dysprosium niobate (#15) was studied in r²SCAN, where its cell volume per atom equals 12.3 Å^3/atom.
Within r²SCAN, TaZr2C2 (#15) is found to have a cell volume per atom of 14.8 Å^3/atom.
AgSmO2 (#166) was studied in r²SCAN, where its cell volume per atom equals 17.7 Å^3/atom.
Within r2SCAN+rVV10, Te5O4F22 (#88) is found to have a cell volume per atom of 14.0 Å^3/atom. In experiments on it, the volume is 15.81 Å³/atom (diffraction).
Within HSE06+D3, SrSiTeO6 (#149) is found to have a cell volume per atom of 12.5 Å^3/atom.
Within r²SCAN, CuSrGe3 (#65) is found to have a cell volume per atom of 20.5 Å^3/atom.
Al26ScP27 (#216) was studied in B3LYP, where its cell volume per atom equals 21.2 Å^3/atom.
Within r²SCAN, Sn12PbAg3Hf20 (#162) is found to have a cell volume per atom of 21.1 Å^3/atom.
Within r²SCAN, Sc3Te2Se2 (C2/m) is found to have a cell volume per atom of 25.5 Å^3/atom.
Within HSE, CuCaF4 (#140) is found to have a cell volume per atom of 12.7 Å^3/atom. Measurements on it find a volume of 12.43 Å³/atom (diffraction).
Within HSE, ScAgO2 (#194) is found to have a cell volume per atom of 13.8 Å^3/atom.
Ba2Sb2O5 (#11) was studied in HSE, where its cell volume per atom equals 21.2 Å^3/atom.
Within r²SCAN, AgZr2Mg (#99) is found to have a cell volume per atom of 21.2 Å^3/atom.
Within r2SCAN+rVV10, InCu3Te4 (#121) is found to have a cell volume per atom of 27.0 Å^3/atom.
Ag2Pd6S (#225) was studied in HSE, where its cell volume per atom equals 16.0 Å^3/atom.
Ru2SrP2 (#139) was studied in r²SCAN, where its cell volume per atom equals 18.4 Å^3/atom.